GGA-PBEsol gives AgIn2Sn2 in I4/mmm, No. 139 a volume of 24 Å³/atom.

GGA-PBE predicts that bixbyite Gd2O3 has a volume of 16 Å³/atom. Measurements on it find a volume of 15.70 Å³/atom (diffraction).